First-principles data

NiGaO3, (001) film, about 9 Å thick ({0001} on the underlying hexagonal axes), with In for the outermost Ga; DFT-r2SCAN; E_vac − E_CBM: 3.97 eV
CaFAt, atomically thin sheet; DFT-r2SCAN; E_vac − E_CBM: 2.08 eV
(110) Ca₂Hf₃O₈ surface [No. 12], 16.4 Å film; N12; E_vac − E_CBM: 1.90 eV
(001) calcium metagermanate perovskite surface [No. 62], 5.3 Å film; DFT-HSE06; E_vac − E_CBM: 2.06 eV
(010) ordered InCl₀.₆I₀.₄ surface [No. 12], 7.2 Å film; DFT (LDA) (remark: doubtful: the cell's symmetry or starting geometry may have kept it from a lower structure); E_vac − E_CBM: 3.96 eV
Cu2O [Pn-3m], (311) surface, 3.8 Å film; DFT-r2SCAN; E_vac − E_CBM: 4.32 eV; vs lab value: Cu2O (cuprite, Pn-3m): electron affinity = 3.2 eV
(110) RbKAuAs surface [No. 40], 9.7 Å film; DFT-HSE06; E_vac − E_CBM: 1.29 eV
(010) Cs₂OsO₂F₄ surface [No. 12], 9.5 Å film; HSEsol+SOC; E_vac − E_CBM: 3.66 eV
(100) α-Sr₂VO₄ surface [No. 139], 3.8 Å film; HSE12s (remark: doubtful); E_vac − E_CBM: 1.33 eV
(010) Ba₂HfOS₃ surface [No. 71], 7.5 Å film; TM; E_vac − E_CBM: 2.70 eV
(110) Ag₂HgGeS₂Se₂ surface [No. 42], 8.6 Å film; DFT-PBEsol; E_vac − E_CBM: 4.96 eV
(10-10) AcOH surface [No. 166], 3.6 Å film; DFT-PBEsol; E_vac − E_CBM: 2.02 eV
(010) Cd₂HgSeTe₂ surface [No. 8], 6.8 Å film; DFT-r2SCAN; E_vac − E_CBM: 3.89 eV
Ba2OHI [C2/m], (100) surface, 6.1 Å film; DFT-PBEsol; E_vac − E_CBM: 1.79 eV
SnTiO3 [P21/m], (010) surface, 7.5 Å film; optB86b-vdW; E_vac − E_CBM: 3.38 eV
(010) ordered In₀.₂₅Al₀.₇₅As₀.₂₅Sb₀.₇₅ surface [No. 8], 4.3 Å film; DFT-HSE06; E_vac − E_CBM: 3.50 eV
calcium iodide (CaI₂), bromine substituting for iodine (BrI) in a sheet, 1 in 24; DFT-HSE06; E_vac − E_CBM: 2.36 eV
ordered Hf₀.₄Zr₀.₆Se₁.₄Te₀.₆ [No. 8], atomically thin sheet, 1 layer; HSE06+D3(BJ); E_vac − E_CBM: 4.85 eV
(100) ordered AlP₀.₄As₀.₆ surface [No. 5], 8.8 Å film; DFT-PBEsol; E_vac − E_CBM: 4.49 eV
cesium copper tribromide (CsCuBr₃) [No. 139], (100) surface plane, 11.0 Å film; DFT-PBEsol; E_vac − E_CBM: 5.82 eV
BaMgAsF, (100)-oriented slab, about 11 Å thick (on the ordered crystal's own axes), with P for the outermost As; DFT-r2SCAN; E_vac − E_CBM: 2.05 eV
(100) BaI₄ surface [No. 2], 23.0 Å film; MS1; E_vac − E_CBM: 4.29 eV
(11-20) SrCuAs surface [No. 194], 8.4 Å film; MGGAC; E_vac − E_CBM: 2.44 eV
Ba2Sr2P2O [I4/mmm], (100) surface, 4.8 Å film; r²SCAN+D4; E_vac − E_CBM: 1.35 eV
(010) CsZnAs surface [No. 12], 4.2 Å film; DFT-PBEsol; E_vac − E_CBM: 3.10 eV
barium hexafluorosilicate (BaSiF₆) [No. 225], (110) surface plane, 15.1 Å film; DFT-r2SCAN; E_vac − E_CBM: 1.70 eV
(11-20) MgCuAs surface [No. 156], 6.2 Å film; DFT-HSE06; E_vac − E_CBM: 4.08 eV
(11-20) ordered Mg₀.₄Cd₀.₆Se₀.₂Te₀.₈ surface [No. 160], 4.5 Å film; DFT-r2SCAN; E_vac − E_CBM: 3.22 eV
Mg2CdZn2Te5 [I-4m2], (100) surface, 6.7 Å film; AM05; E_vac − E_CBM: 3.25 eV
BaAuSbSe3 [P21/m], (010) surface, 6.1 Å film; r²SCAN+SOC; E_vac − E_CBM: 3.66 eV
(11-20) CaAl2Si2-type BaMg₂As₂ surface, 8.9 Å film; DFT-HSE06; E_vac − E_CBM: 2.51 eV
ordered W₀.₅Mo₀.₅SeTe [No. 8], atomically thin sheet, 3 layers; rVV10 (remark: doubtful); E_vac − E_CBM: 4.06 eV